{"formula": "LaScPd2Bi2", "sg": "R3m", "xc": "PBEsol", "incompressibility [GPa]": 87}
{"formula": "GaAl4Sb4As", "sg": "#82", "xc": "r2SCAN", "incompressibility [GPa]": 59}
{"formula": "Cs2CuVTe3S", "sg": "#2", "xc": "r2SCAN", "incompressibility [GPa]": 14}
{"formula": "CaMg4PdCd", "sg": "#63", "xc": "r2SCAN", "incompressibility [GPa]": 47}
{"formula": "KBiTe2", "sg": "R-3m", "xc": "r2SCAN+rVV10", "incompressibility [GPa]": 30}
{"formula": "AgCuO2", "sg": "C2/m", "xc": "r2SCAN", "incompressibility [GPa]": 64, "experiment": "bulk modulus 118.2 GPa (high-pressure X-ray powder diffraction to 36 GPa)"}
{"formula": "BaIr2B2", "sg": "#139", "xc": "r2SCAN", "incompressibility [GPa]": 109}
{"formula": "NiGa", "sg": "#191", "xc": "PBEsol", "incompressibility [GPa]": 148}
{"formula": "Rb2YScS4", "sg": "R-3m", "xc": "r2SCAN", "incompressibility [GPa]": 49}
{"formula": "fcc Ir", "sg": "#225", "xc": "r2SCAN", "incompressibility [GPa]": 380, "experiment": "bulk modulus 383 GPa (fcc, powder, 300 K, diamond-anvil cell x-ray diffraction)"}
{"formula": "CaTa2N4", "sg": "#12", "xc": "r2SCAN", "incompressibility [GPa]": 162}
{"formula": "Fe2Ni", "sg": "#164", "xc": "r2SCAN", "incompressibility [GPa]": 185, "experiment": "Fe2Ni (alloy, Fm-3m): bulk modulus 101.6 GPa (298 K, adiabatic)"}
{"formula": "CsZnAlAs2", "sg": "#119", "xc": "r2SCAN", "incompressibility [GPa]": 34}
{"formula": "FeCo6Ni3", "sg": "#123", "xc": "r2SCAN", "incompressibility [GPa]": 213}
{"formula": "Ga2Al4S9", "sg": "#36", "xc": "r2SCAN", "incompressibility [GPa]": 33}
{"formula": "Pr23Ru7Tl4", "sg": "#186", "xc": "r2SCAN", "incompressibility [GPa]": 54}
{"formula": "Li2La2Pr4Ga", "sg": "I4/mmm", "xc": "PBEsol", "incompressibility [GPa]": 30}
{"formula": "CaZnSi", "sg": "#194", "xc": "r2SCAN", "incompressibility [GPa]": 60}
{"formula": "BeAl2O4", "sg": "#148", "xc": "r2SCAN", "incompressibility [GPa]": 173, "experiment": "BeAl2O4 (chrysoberyl): bulk modulus 242 GPa (single crystal, isothermal, K' assumed 4, diamond anvil cell XRD)"}
{"formula": "Sr3WO6", "sg": "#15", "xc": "r2SCAN+U", "incompressibility [GPa]": 97}
{"formula": "HfIr3B4", "sg": "#176", "xc": "r2SCAN", "incompressibility [GPa]": 279}
{"formula": "Zn2Ga9AlSiAs2Te11Se2", "sg": "P1", "xc": "r2SCAN+rVV10", "incompressibility [GPa]": 32}
{"formula": "CsSbAs", "sg": "#12", "xc": "r2SCAN+rVV10", "incompressibility [GPa]": 22}
{"formula": "MoOF3", "sg": "#44", "xc": "r2SCAN+U+rVV10", "incompressibility [GPa]": 40}